DFT results

Task: estimate the DFT (PBE) result for Na3MnCrS5 [C2/m].
Answer: V/N 18.6 Å^3/atom

Task: estimate the r2SCAN meta-GGA result for Ba2Cu2CdS4 (barium copper cadmium sulfide) [P-4m2].
Answer: theoretical energy gap 0.93 eV

Q: What does HSE06 hybrid DFT give for CdAs2O6 [P-31m]?
A: The theoretical energy gap is 4.20 eV.

Q: What does r2SCAN meta-GGA give for Ti2VMnOs4 intermetallic [I4/mmm]?
A: The formation energy from the elements is -0.51 eV per atom.

Q: What does r²SCAN+U give for Rb3MnF6 (rubidium manganese fluoride) [I41/a] (remark: the magnetic order is undecided)?
A: The maximum atomic magnetic moment μ_max is 3.30 μB and the magnetization is 0.26 T.

Q: What does r2SCAN meta-GGA give for MnCo2Ga2 intermetallic [P-3m1]?
A: The maximum atomic magnetic moment μ_max is 3.45 μB, the magnetization is 0.00 T, the absolute spin polarisation at the Fermi level is 0.0 % and the min(E_non-FM) − EFM is -35.5 meV per magnetic atom.

Task: estimate the r2SCAN meta-GGA result for CsKCaSi4 [P21/m].
Answer: formation energy from the elements -0.24 eV per atom

Experiment gives TiMn2 (P63/mmc) a volume of 13.38 Å³/atom (diffraction).
Task: estimate the r2SCAN meta-GGA result for C14 TiMn2 (no spin).
Answer: V/N 12.4 Å^3/atom

Q: What does r2SCAN meta-GGA give for ScRh2Al3 intermetallic [P6/mmm]?
A: The formation energy from the elements is -0.89 eV per atom.

Experiment gives La2S3 (phase not stated) a formation enthalpy of -289 kcal/mol (298 K).
Task: estimate the r²SCAN+rVV10 result for La2S3 (lanthanum sulfide) [Cmc21].
Answer: formation energy from the elements -2.46 eV per atom

Task: estimate the DFT (PBE) result for RbB3O5 [Fdd2].
Answer: formation energy from the elements -2.37 eV per atom

Q: What does r2SCAN meta-GGA give for Sr2ZnTeO6 [Fm-3m]?
A: The shear modulus is 76 GPa and the Young's modulus is 193 GPa.